| Formula | Space group | System | lab value | Method | Remark | Result |
|---|---|---|---|---|---|---|
| Ca3VO4 | P2/c, no. 13 | - | - | DFT (r2SCAN) | - | lattice parameter a 5.685 Å; b lattice parameter 6.594 Å; c-axis lattice parameter 5.707 Å; mass per unit volume 3.873 g cm⁻³; mean NN distance 2.272 Å; conventional-cell β 109.5 ° |
| Na2YBiTe4 | P2/m | +2% biaxial strain in the (100) plane, other dimensions held | - | DFT (PBEsol) | - | E_strain 5.118 meV/atom; half-trace of the in-plane stress tensor (compression negative) 1.245 GPa |
| HfSc2Mn3Ge3 | Amm2, no. 38 | - | - | DFT (r2SCAN) | - | mass per unit volume 6.988 g cm⁻³; mean NN distance 2.648 Å; lattice parameter a 3.833 Å; b lattice parameter 11.77 Å; c-axis lattice parameter 6.859 Å; average distance between Sc and its 15 nearest neighbours 3.126 Å |
| SrHg3Ga | I4mm, no. 107 | - | - | SG4 | - | mean atomic volume 25 Å³ per atom |
| Cs2MgH4 | I4/mmm | - | - | hybrid DFT (HSE06) | - | calculated lowest direct band-gap energy E_dir 4.207 eV |
| Ag7Al | Fm-3m, no. 225 | - | - | vdW-DF3-opt1 | - | formation energy from the elements 0.0 eV/atom |
| InAl2NAs2 | I-4m2, no. 119 | - | - | hybrid DFT (HSE06) | - | calculated lowest direct band-gap energy E_dir 0.322 eV |
| Ba3FeBi2O9 | P-3m1, no. 164 | +6.75% [11-20]/[1-100] shear strain | - | DFT (r2SCAN) | - | magnetization M 0.3 μ_B/atom |
| YGaOSe2 | P4/nmm, no. 129 | - | - | MACE-MPA-0 (machine-learned potential) | - | softest optical mode frequency at q = 0 (negative if unstable) -89.07 1/cm |
| V3Mo | Cmcm, no. 63 | - | - | MACE-MPA-0 (machine-learned potential) | - | softest optical mode frequency at q = 0 (negative if unstable) 176.6 1/cm |
| Ti3W5 | Im-3m, no. 229 | - | - | PET-OMAD-S (machine-learned potential) | - | G_VRH 46.86 GPa; aggregate Young's modulus Y (VRH) 130.8 GPa; C11 271.2 GPa; C12 178.2 GPa; C44 47.07 GPa; isotropic Poisson ratio (VRH) 0.396 |
| Sc2Ag2C | R-3m, no. 166 | - | - | DFT (PBEsol) | - | C33 162.1 GPa; C44 42.63 GPa; polarization-averaged intraband plasma energy 3.239 eV; bare in-plane plasma frequency ω_p,ab 3.660 eV; c-axis unscreened plasma energy 2.162 eV; orientation-averaged ρλ product 18.27 10⁻¹⁶ Ω m² |
| yttrium niobate | Cmc21, no. 36 | - | - | hybrid DFT (HSE06) | doubtful | hole effective mass m_h* harmonically averaged over directions 2.120 m_e |
| MoPAs | C2/m | - | - | PET-MAD-S 1.6 (machine-learned potential) | - | G_VRH 92.32 GPa; aggregate Young's modulus Y (VRH) 225.2 GPa; isotropic Poisson ratio (VRH) 0.220; longitudinal sound speed in the polycrystalline material 6.065 km s⁻¹; speed of sound (shear waves, polycrystal) 3.634 km s⁻¹; Θ_D (elastic) 475.2 K |
| Ba2IrO4 | I4/mmm | +1.2% shear strain between [100] and [001] | Ba2IrO4 (I4/mmm): band gap = 0.11 eV (film, 295 K, optical absorption edge) | hybrid DFT (HSE06) | - | calculated energy band gap 0.0 eV |
| PdAu3Zn4 | P4/mmm, no. 123 | - | - | hybrid DFT (HSE06) | - | calculated energy band gap 0.0 eV |